Within HSEsol, monoclinic disilver carbonate (at 8 GPa) is found to have a computed smallest direct gap of 2.647 eV. Within DFT-PBEsol, MgCd₂SSe₂ in P3m1 is found to have a computed smallest direct gap of 0.813 eV. GaSb₃Se₄Te₂ in R3m (ε_biax = +0.8% in the (0001) plane) was studied in HISS, where its computed smallest direct gap equals 0.745 eV. LiHgCl₃ in C2/m was studied in r2SCAN+D3(BJ), where its computed smallest direct gap equals 2.789 eV. InGaN2 in R-3m (+0.8% biaxial strain in the (10-10) plane) was studied in r2SCANh, where its computed smallest direct gap equals 1.733 eV. Measurements on In0.5Ga0.5N (alloy, wurtzite, P63mc) find a band gap of 1.75 eV (film, 295 K, optical absorption). Zn₆TiO₈ in Fm3̄m (uniaxial strain ∥ [111]: -1.5%) was studied in WC, where its computed smallest direct gap equals 1.631 eV. RbAsS₂ in Cc (ε_biax = +1% in the (010) plane) was studied in DFT-HSE06, where its computed smallest direct gap equals 2.856 eV. orthorhombic potassium metaniobate (+1.12% shear deformation between [001] and [100]) was studied in evGW0@r2SCAN, where its computed smallest direct gap equals 4.742 eV. Within DFT-PBEsol, KCaBiI6 in P312 (-0.8% biaxial strain in the (0001) plane) is found to have a computed smallest direct gap of 2.859 eV. BaCdLa₂O₅ in Immm was studied in DFT-HSE06, where its computed smallest direct gap equals 4.008 eV. Within DFT-HSE06, KInO2 in R3m is found to have a computed smallest direct gap of 3.789 eV. Pb₆CdSe₇ in I4/mmm (ε_biax = +1% in the (110) plane) was studied in ωB97X (remark: doubtful: the k-mesh, or the interpolation on it, may be too coarse), where its computed smallest direct gap equals 7.764 eV.